- AlInPSb [P-4m2, No. 115]: DFT-PBEsol (remark: doubtful: the gap is so narrow that the bands may be crossed or inverted) calculated smallest direct gap 0.135 eV
- cubic TiSrO₃: DFT-HSE06 calculated smallest direct gap 3.565 eV [measured: smallest direct gap 3.75 eV (perovskite, ellipsometry)]
- HgLiNaTe₂ [P-4m2, No. 115]: PBE+D3(BJ) calculated smallest direct gap 0.458 eV
- defect chalcopyrite Ga₂HgS₄ [I-4, No. 82]: HSE06@PBE calculated smallest direct gap 2.492 eV [measured: smallest direct gap 2.84 eV]
- Mg₂BVO₆ [R3, No. 146]: DFT-PBE calculated smallest direct gap 3.037 eV
- TiSi2O6 [C2]: DFT-HSE06 calculated smallest direct gap 5.910 eV
- LiF [Fm-3m, No. 225], [001] axis strained uniaxially by -0.8%: HSE06@PBE calculated smallest direct gap 11.50 eV [measured: unstrained LiF (rock salt, Fm-3m): band gap 13.7 eV (mostly low-temperature values)]
- V₃Al₃N₈ [Pm, No. 6]: rev-vdW-DF2 calculated smallest direct gap 0.901 eV
- GeSi2 [I-4m2]: DFT-PBEsol calculated smallest direct gap 0.507 eV
- GaBNP [Pmm2, No. 25], cell parameters taken from AlBNP: vdW-DF-C09 (remark: doubtful: the gap is so narrow that the bands may be crossed or inverted) calculated smallest direct gap 0.136 eV
- LiH2OCl [Cmcm], on the lattice of LiH2OBr: HSE06@PBE calculated smallest direct gap 6.600 eV
- rock-salt RbBr [Fm-3m]: GW (G0W0 from PBE) calculated smallest direct gap 6.678 eV [measured: band gap 7.4 eV (rocksalt)]
- Ge₃SiO₈ [P2/m, No. 10], uniaxially strained by +1.6% along [001], zero transverse strain: HSE06@PBE calculated smallest direct gap 3.512 eV
- SnSi5 [P3m1]: HSE06@PBE calculated smallest direct gap 0.995 eV
- Mo₂S₃Se, 2D slab: PBE0@PBE calculated smallest direct gap 2.893 eV
- GaInSeTe [R3m, No. 160], +1.5% isotropic strain within the (0001) plane: HSE06@PBE calculated smallest direct gap 0.276 eV
- PbHfSr₂O₆ [Pmm2, No. 25]: SCAN calculated smallest direct gap 1.687 eV
- ZnMgSiO₄ [Imma, No. 74], [010] axis strained uniaxially by -2.4%: PBE+D3(BJ) calculated smallest direct gap 3.451 eV
- MgZnO2 [P-4m2], at 5 GPa: HSEsol calculated smallest direct gap 3.718 eV [measured: MgZnO2 (alloy, P63mc): band gap 4.5 eV (film)]
- Bi₂Te₂Se, 2D slab, biaxial strain ε∥ = +0.75%: DFT-PBEsol calculated smallest direct gap 1.158 eV
- Ti₂ZrPb₃O₉ [Cmm2, No. 35]: PBE+rVV10L calculated smallest direct gap 2.893 eV
- Cs2LiGaH4F2 [C2/m], +2% uniaxial strain along [001]: HSE06@PBE calculated smallest direct gap 3.578 eV
- rhombohedral NbKO₃ [R3m, No. 160], [0001] axis strained uniaxially by -1%: HSE06@PBE calculated smallest direct gap 5.078 eV
- In₈Se₇S [P3m1, No. 156]: PBE+D3(BJ) calculated smallest direct gap 0.316 eV